{"compound": "monoclinic lead hafnium oxide (PbHfO₃)", "space_group": "C2/m, #12", "method": "MACE-MPA-0+D3(BJ) (machine-learned potential)", "volume [Å³ per atom]": 15.3, "observed": "PbHfO3 (Pbam): volume 14.10 Å³/atom (100 K, diffraction)"}
{"compound": "3R-copper(I) aluminate", "system": "(10-10) in-plane biaxial strain of +3%", "method": "PET-OMat-S+D3(BJ) (machine-learned potential)", "volume [Å³ per atom]": 10.4, "observed": "unstrained CuAlO2 (R-3m): volume 10.04 Å³/atom (diffraction)"}
{"compound": "monoclinic Ga₂ScZr₆N₃", "space_group": "C2/m, #12", "method": "HSE06", "volume [Å³ per atom]": 16.7}
{"compound": "tetragonal Fe₄LaCa₃C₄", "space_group": "I4mm, #107", "method": "BEEF-vdW", "volume [Å³ per atom]": 16.5}
{"compound": "Ag2CuTaTe4", "space_group": "P-42m", "system": "at 3 GPa", "method": "rev-vdW-DF2", "volume [Å³ per atom]": 28.1}
{"compound": "tetragonal Sn₂CuPd₃", "space_group": "P4/mmm, #123", "method": "r2SCAN-L", "volume [Å³ per atom]": 16.9}
{"compound": "rhombohedral Sn₂GePb₂", "space_group": "R-3m, #166", "method": "LDA", "volume [Å³ per atom]": 32.3}
{"compound": "orthorhombic Ca₃BaTe₄", "space_group": "Cmmm, #65", "method": "r2SCAN", "volume [Å³ per atom]": 35.4}